Calculated properties

ordered Hf0.5Ti0.5O2 (R-3m, rhombohedral); GGA-PBEsol; volume: 9.9 Å³ per atom
ordered Sn0.25Ge0.75Se (Pm, monoclinic); LDA; volume: 22.4 Å³ per atom
YNb (R-3m); PET-OMAD-S (machine-learned potential); volume: 22.4 Å³ per atom
Mn1 Se1 Te1 Zn1 (P3m1, trigonal); revTPSS (remark: not the ground state); volume: 21.0 Å³ per atom
Ag1 Cu5 I6 (Pm, monoclinic), +1.5% [010] uniaxial strain; GFN1-xTB (tight binding); volume: 30.8 Å³ per atom
Lu1 O4 Ta1 (P-4m2, tetragonal); SevenNet-l3i5 (machine-learned potential); volume: 11.2 Å³ per atom [measured: Lu1 O4 Ta1 (P2/c): volume = 11.92 Å³/atom (diffraction)]
Ba1 P2 Pd2 (P4/mmm, tetragonal); GGA-PBE; volume: 21.2 Å³ per atom
Au3 Ni3 Sn2 (R-3m, rhombohedral), -0.75% (11-20) biaxial strain; GGA-PBEsol; volume: 15.8 Å³ per atom
rock-salt ZrN (Fm-3m); LAK; volume: 12.4 Å³ per atom [measured: volume = 11.99 Å³/atom (diffraction)]
YAlO3 (R32); LDA; volume: 11.1 Å³ per atom [measured: YAlO3 (P63/mmc): volume = 12.34 Å³/atom (diffraction)]
TaNbS4 (P-3m1); optB88-vdW; volume: 19.7 Å³ per atom
PtPdGeSi (Pmc21); GGA-PBEsol; volume: 15.4 Å³ per atom
C1 Ge1 Si4 (P3m1, trigonal), -2% (0001) biaxial strain; GGA-PBEsol; volume: 16.5 Å³ per atom
ordered PtGe0.5Si0.5 (Pmn2_1, orthorhombic), +1% (010) biaxial strain; SevenNet-l3i5 (machine-learned potential); volume: 16.3 Å³ per atom
SrSc2SnO6 (R32), at 8 GPa; PET-MAD-S 1.6 (machine-learned potential); volume: 12.2 Å³ per atom
2H-GaSb; WC; volume: 29.0 Å³ per atom
bixbyite In2O3 (Ia-3); r²SCAN; volume: 13.2 Å³ per atom [measured: volume = 12.94 Å³/atom (diffraction)]
Al1 Gd2 Mn1 O6 (R-3, rhombohedral); GGA-PBE; volume: 11.1 Å³ per atom
cubic double perovskite Ba2BiSbO6, +2.4% (001) biaxial strain; PET-OMat-S+D3(BJ) (machine-learned potential); volume: 16.6 Å³ per atom [measured: unstrained Ba2BiSbO6 (Fm-3m): volume = 15.79 Å³/atom (diffraction)]
antiperovskite Sc3BPb; GGA-PBEsol; volume: 19.8 Å³ per atom [measured: volume = 19.75 Å³/atom (diffraction)]
AuAlF4 (Cmmm); GGA-PBEsol; volume: 14.2 Å³ per atom
Cl2 Li4 Se2 Sr1 (P4/mmm, tetragonal); PET-MAD-S 1.6 (machine-learned potential); volume: 24.0 Å³ per atom
Li2CuSb (F-43m); PET-MAD-S 1.6+D3(BJ) (machine-learned potential); volume: 15.0 Å³ per atom
C1 N1 Ti2 (Pmmm, orthorhombic), Pmmm ordering; GGA-PBEsol; volume: 9.6 Å³ per atom